Relaxed structures from a DFT study of As on O's site in Sc2O3 (Ia-3)

They can include metastable forms and reference structures, such as a clean host or a free molecule. Learned potentials proposed many of the starting structures, and made any amorphous part.

A periodic cell (AsO47Sc32, charge +2, net moment 1 μB), relaxed in HSE06 with forces of up to 0.18 eV/Å left:
80
Lattice="0 0 -9.8336 0 9.8336 0 9.8336 0 0" pbc="T T T"
Sc 7.299 2.067 -9.791
Sc 2.499 2.82 -9.826
Sc 0.01 4.983 -9.791
Sc 7.36 7.025 -9.827
Sc 2.469 7.713 -9.829
Sc 9.815 9.762 -9.799
O 3.528 1.284 -8.911
O 6.296 3.613 -8.88
O 1.382 6.236 -8.902
O 8.435 8.524 -8.892
O 0.926 3.516 -8.594
O 5.865 6.286 -8.551
O 3.973 8.432 -8.556
O 6.196 0.911 -8.46
O 8.896 1.381 -8.547
O 3.64 3.972 -8.464
O 8.545 5.854 -8.419
O 1.281 8.89 -8.419
Sc 4.937 2.454 -7.776
Sc 9.826 7.355 -7.743
Sc 7.04 4.9 -7.377
Sc 2.17 4.979 -7.44
Sc 2.825 9.809 -7.387
Sc 7.681 9.802 -7.393
Sc 0.026 2.447 -7.056
Sc 4.926 7.367 -7.044
O 4.088 1.332 -6.287
O 8.568 3.928 -6.252
O 3.657 5.866 -6.299
O 6.19 8.871 -6.289
O 1.339 0.947 -6.241
O 5.848 3.51 -6.208
O 0.96 6.355 -6.205
O 8.814 8.347 -6.246
O 1.501 3.72 -6.032
O 8.437 1.221 -5.89
O 6.33 6.189 -5.88
O 3.522 8.532 -5.87
Sc 2.737 2.326 -5.175
Sc 9.78 9.595 -5.06
Sc 7.304 2.74 -4.975
Sc 0.071 4.974 -4.986
Sc 4.978 4.964 -4.901
Sc 2.501 7.032 -4.913
Sc 7.329 7.673 -4.899
Sc 4.891 9.79 -4.913
O 6.257 1.263 -3.98
As 0.503 2.082 -3.959
O 3.623 3.687 -3.999
O 8.462 6.121 -3.974
O 1.389 8.6 -3.961
O 3.477 1.018 -3.603
O 9.042 3.328 -3.568
O 3.989 6.315 -3.619
O 5.845 8.429 -3.618
O 8.534 8.828 -3.559
O 6.303 3.935 -3.541
O 1.303 5.865 -3.546
Sc 4.913 2.453 -2.811
Sc 0.001 7.353 -2.794
Sc 2.806 4.912 -2.457
Sc 7.027 9.816 -2.464
Sc 7.703 4.942 -2.413
Sc 2.156 9.776 -2.4
Sc 4.922 7.361 -2.103
Sc 9.748 2.489 -1.611
O 6.213 5.847 -1.407
O 3.625 8.889 -1.41
O 8.489 0.903 -1.299
O 5.827 1.369 -1.302
O 3.979 3.532 -1.31
O 1.286 4.021 -1.329
O 8.88 6.322 -1.283
O 0.954 8.419 -1.278
O 1.396 1.262 -0.944
O 3.533 6.204 -0.938
O 6.298 8.53 -0.944
O 8.362 3.684 -0.844
Sc 4.926 4.916 -0.009
Sc 4.912 9.817 -0.01

A periodic cell (AsO47Sc32, charge +7), relaxed in DD-RSH-CAM:
80
Lattice="0 0 -9.8336 0 9.8336 0 9.8336 0 0" pbc="T T T"
Sc 4.933 4.947 -9.826
Sc 9.718 4.898 -9.791
Sc 7.313 7.008 -9.793
Sc 2.417 7.781 -9.819
Sc 9.629 9.688 -9.712
Sc 2.533 2.932 -9.628
O 3.475 1.284 -8.932
O 6.276 3.571 -8.854
O 1.263 6.308 -8.95
O 8.364 8.506 -8.806
O 6.231 0.866 -8.483
O 8.917 1.369 -8.485
O 5.814 6.267 -8.51
O 3.917 8.458 -8.528
O 0.93 3.631 -8.397
O 8.494 5.84 -8.409
O 1.214 8.949 -8.369
O 3.59 3.933 -8.204
Sc 5.052 2.301 -7.878
Sc 9.729 7.371 -7.661
Sc 1.954 5.17 -7.556
Sc 7.01 4.914 -7.376
Sc 2.764 9.762 -7.352
Sc 7.696 9.83 -7.306
Sc 9.763 2.452 -6.963
Sc 4.927 7.414 -7.047
O 8.509 3.918 -6.259
O 6.17 8.922 -6.289
O 3.765 1.61 -6.173
O 0.909 6.205 -6.189
O 8.87 8.456 -6.151
O 5.672 3.605 -6.123
O 3.621 5.681 -6.136
Sc 3.636 3.652 -6.049
O 1.421 0.843 -5.909
O 6.369 6.29 -5.885
O 3.519 8.468 -5.862
O 8.456 1.274 -5.794
O 1.536 3.282 -5.656
Sc 7.31 2.763 -4.881
Sc 2.422 6.936 -4.862
Sc 7.384 7.76 -4.876
Sc 4.93 9.729 -4.897
Sc 9.717 9.735 -4.851
Sc 9.725 4.931 -4.832
As 2.286 1.862 -4.716
Sc 5.267 5.296 -4.641
O 3.331 3.28 -4.006
O 1.321 8.431 -3.955
O 6.201 1.267 -3.944
O 8.385 6.194 -3.925
O 3.418 0.843 -3.766
O 8.786 3.524 -3.616
O 5.81 8.397 -3.613
O 1.07 1.464 -3.475
O 1.225 5.778 -3.458
O 3.911 6.22 -3.511
O 8.512 8.873 -3.462
O 6.143 3.953 -3.449
Sc 4.927 2.436 -2.739
Sc 9.757 7.328 -2.735
Sc 2.125 9.564 -2.58
Sc 7.668 4.939 -2.377
Sc 7.001 9.807 -2.422
Sc 2.708 4.879 -2.334
Sc 9.657 2.571 -2.154
Sc 4.881 7.363 -2.039
O 8.639 0.97 -1.35
O 3.6 8.896 -1.416
O 5.866 1.368 -1.28
O 1.261 3.719 -1.257
O 6.155 5.854 -1.349
O 0.918 8.618 -1.256
O 3.934 3.532 -1.217
O 8.852 6.295 -1.236
O 8.384 3.642 -0.93
O 3.448 6.187 -0.861
O 6.276 8.526 -0.932
Sc 7.398 2.094 0.001
Sc 4.916 9.783 -0.024

A periodic cell (AsO47Sc32, charge +6, net moment 1 μB), relaxed in DD-RSH-CAM with forces of up to 0.13 eV/Å left:
80
Lattice="0 0 -9.8336 0 9.8336 0 9.8336 0 0" pbc="T T T"
Sc 7.393 2.101 -9.828
Sc 9.74 4.904 -9.786
Sc 4.937 4.958 -9.809
Sc 7.318 7.001 -9.786
Sc 2.428 7.745 -9.789
Sc 9.627 9.678 -9.707
Sc 2.547 2.945 -9.645
O 3.458 1.273 -8.985
O 6.295 3.596 -8.858
O 1.288 6.267 -8.914
O 8.366 8.499 -8.808
O 6.226 0.879 -8.487
O 8.902 1.354 -8.49
O 0.902 3.591 -8.466
O 5.815 6.281 -8.494
O 3.933 8.447 -8.523
O 8.491 5.831 -8.408
O 1.22 8.935 -8.379
O 3.583 3.913 -8.198
Sc 5.038 2.335 -7.871
Sc 9.742 7.353 -7.663
Sc 1.945 5.083 -7.474
Sc 2.809 9.759 -7.389
Sc 6.974 4.916 -7.347
Sc 7.673 9.817 -7.316
Sc 9.726 2.487 -6.998
Sc 4.901 7.37 -7.011
O 3.911 1.472 -6.281
O 8.48 3.929 -6.273
O 6.158 8.894 -6.29
O 0.891 6.258 -6.187
O 8.819 8.422 -6.158
O 5.663 3.564 -6.133
O 3.58 5.63 -6.126
O 1.365 0.804 -5.96
Sc 3.562 3.503 -5.89
O 3.506 8.476 -5.859
O 8.444 1.266 -5.807
O 1.436 3.529 -5.833
O 6.301 6.254 -5.838
Sc 7.313 2.784 -4.894
Sc 9.759 4.928 -4.862
Sc 2.425 6.943 -4.88
Sc 7.33 7.724 -4.867
Sc 9.646 9.682 -4.859
Sc 4.931 9.779 -4.946
As 2.141 1.68 -4.683
Sc 5.156 5.221 -4.575
O 6.187 1.303 -3.953
O 1.304 8.43 -3.969
O 3.703 3.742 -3.927
O 8.404 6.195 -3.927
O 3.387 0.873 -3.723
O 8.852 3.514 -3.635
O 5.811 8.46 -3.603
O 0.95 1.296 -3.452
O 1.242 5.782 -3.468
O 3.914 6.379 -3.505
O 8.486 8.852 -3.461
O 6.264 3.968 -3.439
Sc 9.755 7.308 -2.753
Sc 4.973 2.534 -2.736
Sc 2.121 9.489 -2.55
Sc 2.773 4.91 -2.375
Sc 7.705 4.952 -2.384
Sc 6.983 9.825 -2.431
Sc 9.656 2.572 -2.142
Sc 4.904 7.393 -2.029
O 3.602 8.89 -1.39
O 8.639 0.966 -1.34
O 5.877 1.387 -1.28
O 1.292 3.706 -1.311
O 6.173 5.861 -1.348
O 3.966 3.551 -1.192
O 8.872 6.305 -1.23
O 0.918 8.577 -1.245
O 8.404 3.643 -0.934
O 3.479 6.198 -0.854
O 6.293 8.543 -0.921
Sc 4.921 9.802 -0.022

A periodic cell (AsO47Sc32, charge +2, net moment 1 μB), relaxed in DD-RSH-CAM:
80
Lattice="0 0 -9.8336 0 9.8336 0 9.8336 0 0" pbc="T T T"
Sc 7.294 2.067 -9.79
Sc 2.504 2.822 -9.825
Sc 0.01 4.985 -9.789
Sc 7.358 7.029 -9.824
Sc 2.47 7.709 -9.828
Sc 9.813 9.757 -9.795
O 3.536 1.288 -8.908
O 6.289 3.611 -8.879
O 1.38 6.235 -8.899
O 8.44 8.521 -8.886
O 0.928 3.519 -8.595
O 3.972 8.434 -8.554
O 6.2 0.915 -8.462
O 8.894 1.374 -8.543
O 3.637 3.972 -8.472
O 5.868 6.281 -8.547
O 8.542 5.857 -8.425
O 1.285 8.882 -8.427
Sc 4.936 2.454 -7.775
Sc 9.827 7.353 -7.743
Sc 7.038 4.903 -7.377
Sc 2.171 4.973 -7.437
Sc 2.826 9.807 -7.39
Sc 7.682 9.804 -7.392
Sc 0.029 2.448 -7.061
Sc 4.927 7.369 -7.043
O 1.339 0.945 -6.255
O 4.079 1.335 -6.286
O 3.654 5.874 -6.298
O 6.196 8.869 -6.285
O 5.856 3.516 -6.215
O 8.568 3.928 -6.246
O 0.963 6.349 -6.21
O 8.819 8.353 -6.25
O 1.504 3.714 -6.035
O 8.441 1.227 -5.893
O 6.324 6.192 -5.879
O 3.529 8.532 -5.87
Sc 2.73 2.314 -5.171
Sc 9.776 9.596 -5.065
Sc 7.3 2.741 -4.982
Sc 0.074 4.98 -4.993
Sc 4.973 4.961 -4.907
Sc 2.502 7.032 -4.915
Sc 7.331 7.675 -4.902
Sc 4.896 9.791 -4.917
O 6.252 1.267 -3.979
As 0.48 2.106 -3.952
O 3.633 3.677 -4.005
O 8.47 6.122 -3.969
O 1.381 8.599 -3.958
O 3.476 1.013 -3.602
O 9.045 3.328 -3.572
O 1.307 5.867 -3.553
O 3.988 6.309 -3.617
O 5.848 8.436 -3.615
O 8.53 8.823 -3.566
O 6.31 3.936 -3.548
Sc 4.914 2.453 -2.813
Sc 0 7.353 -2.794
Sc 2.808 4.912 -2.46
Sc 7.027 9.816 -2.462
Sc 7.697 4.95 -2.408
Sc 2.159 9.768 -2.392
Sc 4.921 7.361 -2.104
Sc 9.747 2.488 -1.585
O 6.215 5.853 -1.399
O 3.625 8.884 -1.401
O 8.485 0.907 -1.287
O 5.829 1.362 -1.306
O 3.977 3.538 -1.317
O 1.289 4.016 -1.322
O 8.875 6.319 -1.284
O 0.958 8.422 -1.281
O 1.39 1.261 -0.935
O 3.538 6.205 -0.942
O 6.293 8.528 -0.946
O 8.362 3.684 -0.846
Sc 4.924 4.916 -0.009
Sc 4.913 9.816 -0.007

A periodic cell (AsO47Sc32, charge +5), relaxed in r2SCAN with forces of up to 0.26 eV/Å left:
80
Lattice="0 0 -9.8336 0 9.8336 0 9.8336 0 0" pbc="T T T"
Sc 4.968 0 -9.814
Sc 9.811 0.015 -9.783
Sc 7.359 2.104 -9.769
Sc 2.491 7.693 -9.791
O 3.579 1.346 -8.989
O 6.322 3.64 -8.893
O 1.37 6.203 -8.913
O 8.425 8.526 -8.929
O 0.959 3.523 -8.539
O 8.502 5.759 -8.491
O 5.854 6.308 -8.537
O 3.991 8.465 -8.525
O 6.223 0.922 -8.415
O 8.889 1.354 -8.391
O 3.634 4.003 -8.435
O 1.258 8.906 -8.204
Sc 9.704 7.207 -7.881
Sc 4.987 2.52 -7.764
Sc 3.007 0.136 -7.511
Sc 7.034 4.882 -7.364
Sc 2.148 4.956 -7.418
Sc 7.7 9.748 -7.396
Sc 4.949 7.335 -7.076
Sc 0.085 2.514 -7.008
O 1.463 1.06 -6.352
O 4.108 1.403 -6.254
O 8.566 3.917 -6.262
O 3.689 5.839 -6.305
O 8.844 8.327 -6.293
O 6.122 8.894 -6.29
O 5.902 3.508 -6.182
O 0.984 6.556 -6.191
Sc 0.916 8.968 -6.065
O 6.35 6.21 -5.869
O 1.433 3.752 -5.839
O 3.185 8.613 -5.788
O 8.741 1.062 -5.465
Sc 2.697 2.26 -5.108
Sc 7.365 2.82 -4.857
Sc 5.02 4.917 -4.893
Sc 9.827 4.988 -4.905
Sc 2.641 6.852 -4.927
Sc 7.317 7.721 -4.936
Sc 4.881 9.824 -4.877
O 6.249 1.289 -3.974
O 3.575 3.695 -3.991
O 0.999 9.16 -4.02
As 9.432 0.544 -3.905
O 8.447 6.274 -3.938
O 3.451 1.044 -3.573
O 8.987 3.551 -3.604
O 4.057 6.281 -3.602
O 5.813 8.462 -3.609
O 6.268 3.953 -3.516
O 1.32 6.045 -3.503
O 8.432 8.998 -3.473
Sc 4.896 2.508 -2.787
Sc 9.795 7.359 -2.71
Sc 6.865 0.034 -2.359
Sc 2.819 4.948 -2.428
Sc 7.72 4.947 -2.444
Sc 2.228 0.015 -2.287
Sc 4.937 7.349 -2.083
Sc 9.736 2.565 -1.983
O 1.27 4.006 -1.407
O 6.21 5.845 -1.393
O 3.657 8.898 -1.368
O 8.504 0.923 -1.306
O 5.819 1.426 -1.255
O 3.968 3.568 -1.299
O 8.905 6.319 -1.273
O 0.98 8.467 -1.245
O 1.371 1.332 -1.028
O 8.427 3.632 -0.91
O 3.524 6.226 -0.914
O 6.292 8.534 -0.916
Sc 2.488 2.861 -0.022
Sc 0.009 4.902 -0.004
Sc 4.927 4.918 -0.001
Sc 7.329 6.997 -0.021
